Calculated properties

ZrTaN in P4/nmm, (001) surface by r2SCAN → r²SCAN adsorption energy E_ads of molecularly adsorbed H2O -0.69 eV
LaCaGe3 (010) surface in Cmcm, orthorhombic by r2SCAN → surface energy per unit area 0.6 J/m^2
Bi2O6S in P21/c, monoclinic by r2SCAN → shear modulus 18 GPa, Young's modulus (Y) 46 GPa
Mo4Y2O15 in P21/c, monoclinic by r2SCAN+U → computed bandgap 3.8 eV [experimental value: band gap = 3.5 eV (monoclinic, powder, UV-vis diffuse reflectance)]
PdK2Se2 in Immm, orthorhombic by r2SCAN → volume per atom 27 Å3/atom
PbLa2O2 in I4/mmm by r2SCAN+rVV10 → B_0 57 GPa
LuBi2O4Br in P4/mmm by r2SCAN+rVV10 → magnetization M 0.0 Bohr magnetons per atom
Cd2SnO4 in Pbam by r2SCAN → B_0 156 GPa
Mg16NiC24 in C2, no spin by r2SCAN → E_form 0.2 eV atom⁻¹
Cu2InBS4 in I-4 by a search for surface states (r2SCAN) → computed extent of unoccupied surface states into the band gap 0.01 eV, computed extent of occupied surface states into the band gap 0.00 eV, computed part of the energy gap E_g taken up by surface states 0.01 eV
HfZr3O in R-3, (11-20) surface by r2SCAN → surface energy per unit area 2.0 J/m^2
Ni5Se8 in F-43m, cubic by r2SCAN+rVV10 → B_0 76 GPa
TlSc3 (100) surface in Pm-3m, cubic by RPBE → DFT (RPBE) adsorption energy for N* -3.52 eV
rhombohedral HoOF by HSE06 (remark: 4f levels left out) → computed bandgap 6.8 eV
CdMo6Se8 in R-3, (10-11) surface by RPBE → DFT (RPBE) adsorption energy for O* 0.75 eV, RPBE E_ad(CO) -1.05 eV, ΔE(*O) − ΔE(*CO) (GGA-RPBE) 1.80 eV
zinc-blende GaN in F-43m, interstitial Cl by a hydrogen-like model (on r2SCAN's band mass) (remark: a hydrogen-like estimate) → defect donor level below the conduction band edge 0.03 eV, depth of the deepest CTL from the closest band edge 0.03 eV